C6H11F6N2P (P21/c) (at 2 GPa) was studied in r²SCAN+D3(BJ), where its cell length a equals 8.256 angstrom, its length of lattice vector c equals 13.00 angstrom, its density ρ equals 1.964 g cm⁻³, its mean nearest-neighbour (NN) spacing equals 1.243 angstrom, its minimum distance from C to its nearest neighbors equals 1.071 angstrom and its first-shell C bond distance (max.) equals 1.089 angstrom. In experiments on C6H11F6N2P (P21/c), a = 8.757, b = 9.343, c = 13.701 Å (single crystal, 295 K, single-crystal X-ray diffraction, on the paper's own axes).
Within PBE+U, Bi2Gd2Zn (Ibam) is found to have a cell length a of 6.870 angstrom, a lattice parameter b of 13.07 angstrom and a length of lattice vector c of 6.485 angstrom.
Within DFT (r2SCAN), Ba2Ru3O8 (C2/m) (-1.2% biaxial strain in the (001) plane) is found to have a cell length a of 11.71 angstrom, a lattice parameter b of 6.275 angstrom, a length of lattice vector c of 5.512 angstrom, a density ρ of 6.163 g cm⁻³, a mean nearest-neighbour (NN) spacing of 2.063 angstrom and a minimum distance from O to its nearest neighbors of 1.948 angstrom.
Within hybrid DFT (HSE06), Ag2CdSiS2Se2 (C2) (-0.8% biaxial strain in the (001) plane) is found to have a cell length a of 13.01 angstrom, a lattice parameter b of 5.637 angstrom, a length of lattice vector c of 5.740 angstrom, a density ρ of 5.024 g cm⁻³, a mean nearest-neighbour (NN) spacing of 2.328 angstrom and a minimum distance from Cd to its nearest neighbors of 2.590 angstrom.
Within hybrid DFT (HSE06), SrTa4O11 (P6322) is found to have a cell length a of 6.255 angstrom, a length of lattice vector c of 12.34 angstrom, a density ρ of 7.842 g cm⁻³, a mean nearest-neighbour (NN) spacing of 2.009 angstrom, a minimum distance from O to its nearest neighbors of 1.954 angstrom and a first-shell O bond distance (max.) of 2.059 angstrom. Experimentally, it has a = 6.254, c = 12.332 Å (295 K, diffraction).
Within hybrid DFT (HSE06), In2Ga3P4As (Cm) (+2% uniaxial strain along [100]) is found to have a cell length a of 13.56 angstrom, a lattice parameter b of 3.987 angstrom, a length of lattice vector c of 9.858 angstrom, a density ρ of 4.594 g cm⁻³, a mean nearest-neighbour (NN) spacing of 2.424 angstrom and a minimum distance from Ga to its nearest neighbors of 2.363 angstrom.
CoGeMnRh (F-43m) (+1% uniaxial strain along [111]) was studied in DFT (PBEsol), where its cell length a equals 5.857 angstrom, its density ρ equals 9.569 g cm⁻³, its mean nearest-neighbour (NN) spacing equals 2.527 angstrom, its minimum distance from Ge to its nearest neighbors equals 2.525 angstrom, its first-shell Ge bond distance (max.) equals 2.569 angstrom and its mean transverse strain ε_trans equals -0.282 %. Experiment gives CoGeMnRh (LiMgPdSn-type (Y-type) cubic Heusler, F-43m) a = 5.89 Å (300 K, powder XRD).
LaO8Ta2Y (C2) was studied in DFT (r2SCAN), where its cell length a equals 7.117 angstrom, its lattice parameter b equals 11.21 angstrom, its length of lattice vector c equals 5.115 angstrom, its density ρ equals 7.609 g cm⁻³, its mean nearest-neighbour (NN) spacing equals 1.977 angstrom and its conventional-cell β equals 129.9 °.
Within hybrid DFT (HSE06), Pb2CdSnTe4 (R3m) (-1.5% uniaxial strain along [0001]) is found to have a cell length a of 4.531 angstrom, a length of lattice vector c of 43.21 angstrom, a density ρ of 7.495 g cm⁻³ and a mean transverse strain ε_trans of 0.500 %.
AuCl3 (P21/c) (+3% biaxial strain in the (001) plane) was studied in r²SCAN+D3(BJ), where its cell length a equals 6.666 angstrom, its lattice parameter b equals 11.27 angstrom, its length of lattice vector c equals 6.219 angstrom, its density ρ equals 4.732 g cm⁻³, its mean nearest-neighbour (NN) spacing equals 2.283 angstrom and its minimum distance from Au to its nearest neighbors equals 2.257 angstrom. Measurements on AuCl3 (P21/c) find a = 6.57, b = 11.04, c = 6.44 Å (X-ray cell quoted from Acta Cryst. 11, on the paper's own axes). Measurements on unstrained AuCl3 (monoclinic, P21/c) find a density of 4.7 g/cm³ (298 K).
Co3NiV2 (C2) was studied in DFT (PBEsol), where its cell length a equals 4.260 angstrom, its lattice parameter b equals 7.557 angstrom, its length of lattice vector c equals 4.268 angstrom, its density ρ equals 8.585 g cm⁻³, its mean nearest-neighbour (NN) spacing equals 2.463 angstrom and its conventional-cell β equals 108.2 °.
Within hybrid DFT (HSE06), Cs5AuO2Te (P4/mmm) (-1.5% uniaxial strain along [001]) is found to have a cell length a of 6.031 angstrom, a length of lattice vector c of 9.702 angstrom, a density ρ of 4.805 g cm⁻³, a mean nearest-neighbour (NN) spacing of 2.770 angstrom, a minimum distance from Te to its nearest neighbors of 3.973 angstrom and a first-shell Te bond distance (max.) of 4.264 angstrom.
Within r²SCAN+D3(BJ), Cl6PtS2 (P-1) (at 2 GPa) is found to have a cell length a of 4.840 angstrom, a lattice parameter b of 5.734 angstrom, a length of lattice vector c of 7.754 angstrom, a density ρ of 3.862 g cm⁻³, a mean nearest-neighbour (NN) spacing of 2.108 angstrom and a minimum distance from Pt to its nearest neighbors of 2.257 angstrom. In the lab, Cl6PtS2 (P-1) shows a = 4.339, b = 6.821, c = 8.174 Å (on the paper's own axes).
Within DFT (r2SCAN), D022 Pd3Ta (+0.5% biaxial strain in the (110) plane) is found to have a cell length a of 3.904 angstrom, a length of lattice vector c of 8.055 angstrom, a density ρ of 13.54 g cm⁻³, a mean nearest-neighbour (NN) spacing of 2.748 angstrom, a minimum distance from Pd to its nearest neighbors of 2.748 angstrom and a first-shell Pd bond distance (max.) of 2.804 angstrom. In the lab, unstrained Pd3Ta (I4/mmm) shows a = 3.88, c = 7.978 Å (diffraction).
Within DFT (PBEsol), SrFe2Se4 (I4/m) (+2.4% biaxial strain in the (001) plane) is found to have a cell length a of 7.744 angstrom, a length of lattice vector c of 5.140 angstrom, a density ρ of 5.552 g cm⁻³, a mean nearest-neighbour (NN) spacing of 2.393 angstrom, a minimum distance from Se to its nearest neighbors of 2.242 angstrom and a first-shell Se bond distance (max.) of 2.242 angstrom.
Within DFT (r2SCAN), BaPbAu2As2 (P-3m1) (-0.8% biaxial strain in the (11-20) plane) is found to have a cell length a of 4.470 angstrom, a length of lattice vector c of 8.696 angstrom, a density ρ of 9.734 g cm⁻³, a mean nearest-neighbour (NN) spacing of 2.826 angstrom, a minimum distance from Au to its nearest neighbors of 2.595 angstrom and a first-shell Au bond distance (max.) of 2.603 angstrom.
Within DFT (PBEsol), Co7FeSnTa3 (R3m) (at 3 GPa) is found to have a cell length a of 4.728 angstrom, a length of lattice vector c of 22.85 angstrom, a density ρ of 12.73 g cm⁻³, a mean nearest-neighbour (NN) spacing of 2.453 angstrom, a minimum distance from Sn to its nearest neighbors of 2.753 angstrom and a first-shell Sn bond distance (max.) of 2.905 angstrom.
Within DFT (r2SCAN), BaO6PbTi2 (Amm2) is found to have a cell length a of 7.881 angstrom, a lattice parameter b of 5.662 angstrom, a length of lattice vector c of 5.724 angstrom, a density ρ of 6.973 g cm⁻³ and a mean nearest-neighbour (NN) spacing of 2.034 angstrom.
Cu2GaLa (P63/mmc) was studied in DFT (r2SCAN), where its cell length a equals 4.227 angstrom, its length of lattice vector c equals 10.08 angstrom, its density ρ equals 7.146 g cm⁻³, its mean nearest-neighbour (NN) spacing equals 2.614 angstrom and its minimum Cu–neighbor distance d_min equals 2.486 angstrom.
Within HSE06+D3, F6NS2Sb (C2/m) (at 4 GPa) is found to have a cell length a of 9.302 angstrom, a length of lattice vector c of 5.160 angstrom, a density ρ of 3.565 g cm⁻³, a mean nearest-neighbour (NN) spacing of 1.764 angstrom and a ΔV/V0 of -17.14 %. In experiments on F6NS2Sb (C2/m), a = 9.74, b = 6.644, c = 5.334 Å (single crystal, 183.2 K, single-crystal X-ray diffraction, on the paper's own axes).
Within DFT (PBEsol), Cl6In2RbTi (R3) (+0.75% biaxial strain in the (0001) plane) is found to have a cell length a of 7.554 angstrom, a length of lattice vector c of 18.43 angstrom, a density ρ of 3.149 g cm⁻³, a mean nearest-neighbour (NN) spacing of 2.614 angstrom, a minimum distance from In to its nearest neighbors of 3.056 angstrom and a first-shell In bond distance (max.) of 3.218 angstrom.
Within hybrid DFT (HSE06), Al3As2GaPSb (Amm2) is found to have a cell length a of 4.063 angstrom, a lattice parameter b of 8.141 angstrom, a length of lattice vector c of 11.49 angstrom, a density ρ of 3.960 g cm⁻³ and a mean nearest-neighbour (NN) spacing of 2.444 angstrom.
Within DFT (PBEsol), CoMn (Pm-3m) is found to have a cell length a of 2.809 angstrom, a density ρ of 8.533 g cm⁻³, a mean nearest-neighbour (NN) spacing of 2.433 angstrom, a minimum distance from Co to its nearest neighbors of 2.433 angstrom and a first-shell Co bond distance (max.) of 2.433 angstrom.
Within DFT (r2SCAN), As2In3Sb (P-3m1) (+2.4% uniaxial strain along [0001]) is found to have a cell length a of 4.036 angstrom, a length of lattice vector c of 10.63 angstrom, a density ρ of 6.821 g cm⁻³, a mean nearest-neighbour (NN) spacing of 2.865 angstrom, a minimum distance from Sb to its nearest neighbors of 3.115 angstrom and a first-shell Sb bond distance (max.) of 3.115 angstrom.